* tetragonal HfTi₄MoSi₄ (space group P4/m): DFT (r2SCAN) volume 15 Å^3/atom
* beta-SrGeP₂O₈, -1.2% (001) biaxial strain: SevenNet-l3i5 (machine-learned potential) volume 13 Å^3/atom [measured: unstrained SrGeP2O8 (C2/c): volume = 12.17 Å³/atom (293 K, diffraction)]
* ZnIn2GeO6 (space group R3): sX-LDA volume 11 Å^3/atom
* tetragonal Cs₃Cu₂I (space group P4/mmm): hybrid DFT (HSE06) volume 47 Å^3/atom
* orthorhombic Ta₃VCo₂ (space group Fmm2), under uniaxial strain of +1.5% in the [001] direction: DFT (PBEsol) volume 14 Å^3/atom
* Pb3Zn3S4Te2 (space group P3m1): BEEF-vdW volume 30 Å^3/atom
* monoclinic W₃MoGe₂Si₆ (space group Pm): MACE-MPA-0 (machine-learned potential) volume 14 Å^3/atom
* monoclinic ordered HfS₁.₅Se₀.₅ (space group Pm): r2SCAN+D3(BJ) volume 23 Å^3/atom
* tetragonal Pt₅PbGe (space group P4/mmm): r2SCAN+SOC volume 17 Å^3/atom
* NpAsS (space group P4/nmm): DFT (r2SCAN) volume 21 Å^3/atom
* orthorhombic TiPt₃Cu₂ (space group Cmmm): PET-OMAD-S (machine-learned potential) volume 14 Å^3/atom
* tetragonal LaSc₂ZnN (space group P4/mmm): HISS volume 20 Å^3/atom
* trigonal In₅GaP₆ (space group P3m1), -2% (0001) biaxial strain: PET-OMat-S (machine-learned potential) volume 25 Å^3/atom
* LaPt2Ni (space group P4/mmm): MS2 volume 17 Å^3/atom
* Ga4N2PSb (space group Cm): r2SCAN+rVV10 volume 17 Å^3/atom
* orthorhombic ordered Hg₀.₇₅Mg₀.₂₅S (space group Amm2): DFT (PBEsol) volume 25 Å^3/atom